Computed values

ZrTa3Cr8 (P-4m2, no. 115) was studied in r2SCAN meta-GGA, where its enthalpy of formation equals 0.09 eV/atom.
Within r2SCAN meta-GGA, Ta2ZnC (R-3m, no. 166) is found to have a volume per atom of 14.2 A^3/atom.
CaAg2Te2 (P-3m1, no. 164) was studied in WC, where its average electron effective mass equals 0.11 m0.
Pt2Ni2CuRu3 (Fmmm) was studied in PBEsol+DMFT, where its calculated band gap equals 0.00 eV.
Within PBEsol+D3(BJ), SrCaNH (R3m, no. 160) (remark: doubtful) is found to have a directional harmonic mean hole mass ⟨1/m_h*⟩⁻¹ of 3.255 m0.
Within mBEEF, Mg3HfTi2N6 (C2/m, no. 12) is found to have a volume per atom of 10.1 A^3/atom.
BeZn3Te4 (P-43m, no. 215) was studied in r2SCAN+D3(BJ)-ATM, where its volume per atom equals 26.6 A^3/atom.
YTlGeBr6 (P312, no. 149) was studied in DFT (PBEsol) (remark: without LO-TO splitting), where its highest phonon wavenumber at q = 0 (without LO–TO splitting) equals 199 cm^-1.
Ir4NiPd3Si4 (I-42m, no. 121) was studied in DFT (PBEsol), where its lowest q = 0 optical phonon frequency ν_opt (minus sign if imaginary) equals 51.36 cm^-1.
Within DFT (PBEsol), MnZn3Se4 (P-42m, no. 111) is found to have a bulk modulus B_0 of 62 GPa.
LuCoH6 (R-3m, no. 166) (+0.75% biaxial strain in the (0001) plane) was studied in r2SCAN meta-GGA (remark: without LO-TO splitting), where its highest phonon wavenumber at q = 0 (without LO–TO splitting) equals 2074 cm^-1.
KZn2AlO4 (I-42m) was studied in HSE06 hybrid DFT, where its volume per atom equals 12.6 A^3/atom.
K2Na2TiTe4 (C222, no. 21) (+1% biaxial strain in the (100) plane) was studied in HSE06 hybrid DFT, where its calculated band gap equals 2.23 eV.
Within HSE12, Y2CoRh2Ge (C2/m, no. 12) is found to have a volume per atom of 16.8 A^3/atom.
Within DFT (PBEsol), Al2CS (I-42d, no. 122) is found to have an enthalpy of formation of -0.57 eV/atom.
Bi2TeO6 (Ccce, no. 68) was studied in DD-RSH-CAM+SOC, where its calculated minimum direct band gap equals 3.585 eV.
Föppl-structure LiO was studied in HSE06 hybrid DFT, where its calculated minimum direct band gap equals 4.450 eV. When LiO (P63/mmc) is measured, the optical gap is 3.0 eV (powder, 295 K, UV/Vis diffuse reflectance).
Within r2SCAN meta-GGA, ordered PbS0.4Se0.6 (I4/mmm, no. 139) (+3% biaxial strain in the (001) plane, other dimensions held) is found to have an E_strain of 20.71 meV/atom and a mean in-plane normal stress in the tension-positive convention of 3.570 GPa.
A15 Nb3Si (Pm-3n, no. 223) (+3% biaxial strain in the (001) plane) was studied in rev-vdW-DF2, where its electronic DOS in a window of about ±0.2 eV centered on the Fermi energy equals 1.283 states/eV per atom.
CaMg5As4 (P-3m1) was studied in r2SCAN meta-GGA, where its lowest q = 0 optical phonon frequency ν_opt (minus sign if imaginary) equals 63.23 cm^-1, its mean κ_lat (T = 300 K) equals 2.290 W/m·K, its phonon thermal conductivity perpendicular to the c-axis at room temperature equals 2.353 W/m·K, its c-axis κ_lat at room temperature equals 2.166 W/m·K and its Tr(κ_L)/3 at room temperature with zero isotopic mass variance equals 2.313 W/m·K.
CsCl-type PdCu was studied in AM05, where its electronic DOS in a window of about ±0.2 eV centered on the Fermi energy equals 1.039 states/eV per atom, its mean carrier speed at the Fermi energy equals 2.916 10⁵ m/s, its orientationally averaged unscreened plasma frequency equals 5.904 eV and its product of resistivity and electron mean free path, averaged over directions equals 8.867 10⁻¹⁶ Ω m².
Co4Ti3Fe (Im-3m, no. 229) was studied in r2SCAN meta-GGA, where its volume per atom equals 12.8 A^3/atom.
Ca3Hf2ZrO9 (Cmmm, no. 65) was studied in AK13, where its average electron effective mass equals 0.66 m0.
Within r2SCAN meta-GGA, YLuAl6 (P-6m2, no. 187) is found to have an electrical resistivity at 300 K of 16.3 micro-ohm cm.
Within MACE-MPA-0 (machine-learned potential), V6IrAu (Pm-3) (remark: without LO-TO splitting) is found to have a highest phonon wavenumber at q = 0 (without LO–TO splitting) of 220 cm^-1.
ZrPd (Cmcm, no. 63) was studied in PET-OMAD-S (machine-learned potential), where its G_H equals 32.91 GPa, its modulus of elasticity (Hill average) equals 91.29 GPa, its Voigt-Reuss-Hill Poisson ratio ν_VRH equals 0.387, its longitudinal sound speed in the polycrystalline material equals 4.484 km s⁻¹, its aggregate shear-wave velocity V_S equals 1.926 km s⁻¹ and its Debye temperature Θ_D from the average sound velocity equals 245.0 K.
Within r2SCAN meta-GGA, Al3PAsSb (Cm, no. 8) (remark: without LO-TO splitting) is found to have a highest phonon wavenumber at q = 0 (without LO–TO splitting) of 417 cm^-1.
Ca4Cu4SbAs3 (I4mm, no. 107) (at 20 GPa) was studied in DFT-LDA, where its electronic DOS in a window of about ±0.4 eV centered on the Fermi energy equals 0.152 states/eV per atom.
Au2S2IBr (P1, no. 1) was studied in PET-MAD-S 1.6+D3(BJ) (machine-learned potential), where its largest normal-mode wavenumber at the simulation cell's Brillouin-zone center equals 411.0 cm^-1 and its alloy formation enthalpy from the P-1 parent compounds AuSBr and AuSI equals -2.738 meV/atom.
ScHf2N (Cmmm, no. 65) (on the lattice of ScTi2N) was studied in DFT (PBEsol), where its electronic DOS in a window of about ±0.2 eV centered on the Fermi energy equals 0.644 states/eV per atom, its mean carrier speed at the Fermi energy equals 3.963 10⁵ m/s, its orientationally averaged unscreened plasma frequency equals 5.051 eV and its product of resistivity and electron mean free path, averaged over directions equals 9.752 10⁻¹⁶ Ω m².
Within r2SCAN meta-GGA, AgSnSb (F-43m, no. 216) (+2.25% uniaxial strain along [001]) (remark: doubtful) is found to have a lowest q = 0 optical phonon frequency ν_opt (minus sign if imaginary) of 23.11 cm^-1.
Within DFT (PBEsol), Sc3Al2N5 (Immm) (remark: doubtful) is found to have a ⟨ε_∞⟩ of 8.927 and a directionally averaged long-wavelength refractive index of 2.988.